DFT results

| Compound | Symmetry | Case | Theory | Result | experiment |
|---|---|---|---|---|---|
| Na4AsH | Cmc21 | - | r2SCAN meta-GGA | magnetization M 0.00 Bohr magnetons per atom | - |
| O₅Sb₄ | I4̄m2 | - | r2SCAN with independent particles and HSE06's gap, at 589 nm | refractive-index anisotropy Δn at 589 nm (when below the direct energy gap) 0.012; index of refraction at λ = 589 nm (if hν is below the direct bandgap) 2.27 | - |
| Cu₂Ge₂Y | I4/mmm | - | r2SCAN+rVV10 | lowest intraband plasma frequency over all polarization directions 4.41 eV; free-carrier plasma frequency along the direction where it is highest 4.92 eV; Fermi velocity (RMS average) 8.03 10⁵ m/s; resistivity × mean free path (ρλ) 18.3 10⁻¹⁶ Ω m²; (ρλ)_min (best transport axis) 17.9 10⁻¹⁶ Ω m²; ρ_0λ along the worst transport axis 18.6 10⁻¹⁶ Ω m² | - |
| marcasite sodium hyperoxide | - | - | r2SCAN+rVV10 | magnetization M 0.00 Bohr magnetons per atom | - |
| ScTaC2 | P4/mmm | - | r2SCAN meta-GGA | calculated density 9.00 g/cm3; decomposition energy (negative if stable) 62 meV/atom; atomisation energy per atom 7.57 eV/atom; DOS(E_F) 0.16 per eV per atom | - |
| Li4CaN3H3 | Imm2 | - | r2SCAN meta-GGA | magnetization M 0.00 Bohr magnetons per atom | - |
| hydrophilite (calcium dichloride) | - | - | HSE06 hybrid DFT | calculated bandgap 7.03 eV | band gap 10.5 eV (single crystal, XPS and quantum yield) |
| columbium carbide | R3̄m | - | r2SCAN meta-GGA | calculated density 7.76 g/cm3; decomposition energy (negative if stable) 57 meV/atom; atomisation energy per atom 7.61 eV/atom; DOS(E_F) 0.47 per eV per atom | NbC (NaCl type, Fm-3m): cohesive energy 8.25 eV per atom; NbC (cubic, Fm-3m): density 7.82 g/cm³ (theoretical (fully dense)) |
| GaGeSe | R3̄m | - | r2SCAN+rVV10 | calculated Kane energy at the minimum direct band gap 2.96 eV; calculated optical absorption edge minus bandgap 0.24 eV | - |
| H₅LiNaNi | Pmmm | - | r2SCAN meta-GGA | calculated bandgap 0.00 eV | - |
| YSeCl | Pmmn | - | r2SCAN+rVV10, averaged at 300 K | ⟨m_h*⟩ 0.76 m_e | - |
| CaPdSb | F-43m | - | r2SCAN meta-GGA | optical transmission window width above the lowest-energy plasmon 0.00 eV; width of the photon-energy range with indefinite permittivity 0.00 eV; C* 25; L* value 51; CIE a* -12; CIE 1976 colour parameter b* -22 | - |
| C₄HfNb₄Sn | R3̄m | - | PET-OMAD, Reuss's bound at 300 K (on a structure that the potential relaxed and DFT didn't) | Reuss bulk modulus at room temperature from a machine-learning interatomic potential 196 GPa | - |
| NbSSe | Cm | - | r2SCAN meta-GGA | solar absorption efficiency of a flat surface 58 %; light transmittance τ_v of a layer of thickness 200 nm under daylight illumination 0.0 % | - |
| MgAg2Sn | Fm-3m | - | r2SCAN meta-GGA | formation energy per atom -0.03 eV/atom | - |
| chromium silicon tritelluride | R3̄ | - | HSE06 hybrid DFT | calculated bandgap 0.92 eV | band gap 0.4 eV (layered rhombohedral R-3, single crystal, 300 K, UV-visible absorption) |
| AgAsSi | R3m | - | r2SCAN meta-GGA | calculated density 5.07 g/cm3; decomposition energy (negative if stable) 138 meV/atom; atomisation energy per atom 3.41 eV/atom | - |
| BMg₂N₃Zn | P6̄m2 | - | HSE06 hybrid DFT | calculated E_g (direct) 2.12 eV | - |
| NaSb | Cmcm | - | HSE06 hybrid DFT | calculated bandgap 0.00 eV | NaSb (P21/c): band gap 0.82 eV |
| Ca₄Ge₄Tl₃ | C2/m | - | r2SCAN meta-GGA | calculated bandgap 0.00 eV | - |
| Cu₃KS₂ | C2/m | - | r2SCAN meta-GGA | formation energy per atom -0.58 eV/atom | - |
| cubic arsenious oxide | - | - | r2SCAN meta-GGA | high-frequency dielectric constant ε_∞ 2.95; lowest optical phonon frequency ω_opt(Γ) 70 cm⁻¹; maximum zone-center phonon frequency with LO-TO splitting 844 cm⁻¹; mean wavenumber of the polar vibrational modes 373 cm⁻¹ | - |
| Li₂Rh | P3̄m1 | - | GGA-PBE | calculated bandgap 0.00 eV | - |
| AlCu₂LiZn₂ | P3̄m1 | - | PET-OMAD, Reuss's bound at 300 K, on a structure that the potential relaxed and DFT didn't | Reuss bulk modulus at room temperature from a machine-learning interatomic potential 82.8 GPa | - |
| LiZn2ScO4 | R-3m | - | r2SCAN meta-GGA | average electron effective mass 0.39 m_e | - |
| Bi₂CaLi₄ | R3̄m | temperature: 600 | scattering in proportion to the density of states in r2SCAN with spin-orbit coupling | undoped Seebeck coefficient at 600 K (scattering rate proportional to the DOS) 284 μV K⁻¹ | - |
| RaBa | Fd-3m | - | r2SCAN meta-GGA | volume per atom 68.8 Å³ per atom | - |
| AgBiO₂ | P2₁/m | - | DD-r2SCANH with spin-orbit coupling | calculated bandgap 2.62 eV | - |
| half-Heusler TaFeSb | F-43m | - | PET-OMAD, quasi-harmonic to first order (on a structure that the potential relaxed and DFT didn't) | direction-averaged linear CTE at room temperature (MLIP) 6.3 ppm/K; mean linear thermal expansion coefficient from 300 to 1000 K predicted by a machine-learning potential 6.7 ppm/K; Grüneisen parameter γ at room temperature (MLIP) 1.50; MLIP-predicted coefficient of thermal expansion α_a at room temperature 6.3 ppm/K; linear thermal expansion coefficient along the b axis at room temperature from a machine-learned potential 6.3 ppm/K; coefficient of linear thermal expansion parallel to c at room temperature (machine learning force field) 6.3 ppm/K | - |
| B₂Ba₃O₁₂Ti₃ | P6̄2m | - | G0W0 from r2SCAN (with r2SCAN's spin-orbit coupling added) | minimum vertical band gap from one-shot GW with spin-orbit coupling 4.69 eV; calculated G0W0+SOC direct–fundamental gap difference 0.56 eV | - |
| RbReO2Cl4 | P1 | no spin | r2SCAN+rVV10 | calculated density 3.78 g/cm3; atomisation energy per atom 3.92 eV/atom | - |
| BiBrI₂ | Pnma | - | r2SCAN+D4 | calculated density 5.43 g/cm3; decomposition energy (negative if stable) 41 meV/atom | - |